DFT results

When BaV2O6·H2O in P212121, no. 19 is calculated with HSE, the bulk modulus is 28 GPa.
When CsCl-type TlBr in Pm-3m is calculated with vdW-DF-cx, the frequency of the q = 0 transverse optical mode is 46.3 cm⁻¹. Experimentally, it has a zone-centre TO phonon of 43 cm⁻¹ (table mostly at 300 K).
We ran optB86b-vdW on hcp Cd in P63/mmc, no. 194 and found that its lattice constant a is 2.988 Å and its unit cell dimension c is 5.594 Å. When it is measured, a = 2.98 Å.
We ran r2SCAN+D4 on tetragonal BiOBr and found that its enthalpy of formation is -1.3 eV/atom. Experimentally, BiOBr (P4/nmm) has a formation enthalpy of -297 kJ/mol.
We ran rev-vdW-DF2 on rock-salt SrO in Fm-3m, no. 225 and found that its elastic stiffness coefficient c33 is 183 GPa, its elastic stiffness coefficient c44 is 53.8 GPa and its elastic stiffness coefficient c66 is 53.8 GPa. When it is measured, the C44 is 59.5 GPa (single crystal, 200 K).
When zircon-type VNdO4 is calculated with r2SCAN+rVV10 (remark: the highest polar mode's), the frequency of the q = 0 transverse optical mode is 818 cm⁻¹.
When B2 IrAl in Pm-3m is calculated with OFR2, the enthalpy of formation is -0.9 eV/atom. In the lab, it shows a formation enthalpy of -185 kJ/mol, or -0.961 eV per atom (give or take 0.018, by direct synthesis calorimetry).
We ran PBE0 on rhombohedral perovskite AlPrO3 (remark: of the electrons alone, at long wavelengths) and found that its RI is 2.02 and its refractive index anisotropy (Δn) is 0.0208.
We ran rVV10 on PdH in Fm-3m and found that its lattice constant a is 4.169 Å. When it is measured, a = 4.02 Å (diffraction).
We ran PBE+U on MoF5 in C2/m, no. 12 (remark: it relaxed far from the starting structure) and found that its lattice constant a is 10.442 Å, its b-axis length is 14.878 Å, its unit cell dimension c is 6.117 Å and its β is 87.44 °. In the lab, it shows a = 9.472, b = 14.12, c = 5.086 Å (single crystal, 100 K, single-crystal XRD, on the paper's own axes).
We ran r²SCAN on Bi6Cu3S10I in Pnma and found that its volume is 24 Å³/atom. In the lab, it shows a volume of 23.98 Å³/atom (296 K, diffraction).
When perovskite KCoF3 in Pm-3m is calculated with r2SCAN-L, the lattice constant a is 4.064 Å. Measurements on it find a = 4.069 Å (perovskite).
We ran vdW-DF-cx on Ga4Bi2O9 in Pbam, no. 55 and found that its shear modulus of a randomly oriented polycrystal is 51.5 GPa, its Young's modulus of a randomly oriented polycrystal is 131 GPa, its isotropic Poisson's ratio is 0.269, its elastic stiffness coefficient c11 is 122 GPa, its elastic stiffness coefficient c12 is 71.6 GPa and its elastic stiffness coefficient c13 is 56.5 GPa.
We ran B3LYP on Mo4GaS8 in F-43m, no. 216 (r2SCAN-optimized structure) and found that its calculated band gap Eg is 1.3 eV.
When delafossite CuInO2 in R-3m is calculated with optB86b-vdW (remark: without LO-TO splitting), the top zone-centre optical mode is 644 cm⁻¹. In experiments on it, the highest zone-centre phonon is 678 cm⁻¹ (3-layer polytype, powder, Raman).
When ZnAs2 in P21/c is calculated with RPBE, the enthalpy of formation is -0.1 eV/atom. In the lab, it shows a formation enthalpy of -73.61 kJ/mol (emf of a molten-salt cell).
When Heusler InZrPd2 is calculated with GGA-PBEsol, the volume is 17 Å³/atom.
We ran LDA on orthorhombic BeSiN2 in Pna21, no. 33 and found that its enthalpy of formation is -1.5 eV/atom.
We ran mTASK on scheelite-type WSrO4 (r2SCAN-optimized structure) and found that its calculated band gap Eg is 5.8 eV.
When ErPt2 in Fd-3m is calculated with SCAN, the volume is 18 Å³/atom. Experiment gives ErPt2 (Fd-3m) a volume of 18.11 Å³/atom (diffraction).
We ran RPA on zinc-blende AlAs in F-43m, no. 216 (r2SCAN-optimized structure) and found that its E_coh is 3.69 eV/atom. Experiment gives it a cohesive energy of 3.78 eV per atom.
When MnPb2O4 in P-421c, no. 114 is calculated with optB86b-vdW, the enthalpy of formation is -1.5 eV/atom.
When cubic PbCsCl3 in Pm-3m, no. 221 is calculated with RPBE, the calculated band gap Eg is 2.5 eV.
We ran PET-MAD (a learned potential that was trained on r2SCAN), at its own relaxed structure and not DFT's on antifluorite Na2S in Fm-3m and found that its enthalpy of formation is -1.3 eV/atom. Experimentally, it has a formation enthalpy of -364.8 kJ/mol, or -1.26 eV/atom (298 K).
We ran RPBE on TeCl4 in C2/c, no. 15 (remark: it relaxed far from the starting structure) and found that its calculated minimum direct band gap is 3.22 eV.
When paraelectric SbSI in Pnma (on the r2SCAN+rVV10 structure) is calculated with r2SCAN+rVV10 with independent particles and G0W0's gap, at long wavelengths, the RI is 3.02 and the refractive index anisotropy (Δn) is 0.601. Experiment gives SbSI (phase not stated) a refractive index of 2.7 (least principal value).
We ran r2SCAN+D4 on chalcopyrite SnCdAs2 and found that its lattice constant a is 6.120 Å and its unit cell dimension c is 11.978 Å. In experiments on it, a = 6.089, c = 11.925 Å (chalcopyrite, 298 K).
When CrNaSi2O6 in C2/c, no. 15 is calculated with GGA-PBE, the elastic stiffness coefficient c33 is 267 GPa, the elastic stiffness coefficient c44 is 65.7 GPa and the elastic stiffness coefficient c66 is 90.3 GPa.
We ran HSEsol on delafossite CoPdO2 in R-3m and found that its elastic stiffness coefficient c33 is 701 GPa, its elastic stiffness coefficient c44 is 69.9 GPa and its elastic stiffness coefficient c66 is 119 GPa.
We ran optB88-vdW on zinc-blende GaAs in F-43m and found that its volume is 24 Å³/atom. In the lab, it shows a volume of 22.59 Å³/atom (diffraction).
We ran GGA-PBE on Fe4LaSb12 in Im-3, no. 204 and found that its enthalpy of formation is -0.2 eV/atom.
We ran MS2, Reuss's bound, as under hydrostatic pressure on berndtite (SnS2) in P-3m1, no. 164 and found that its bulk modulus is 7 GPa. Measurements on it find a bulk modulus of 27.9 GPa.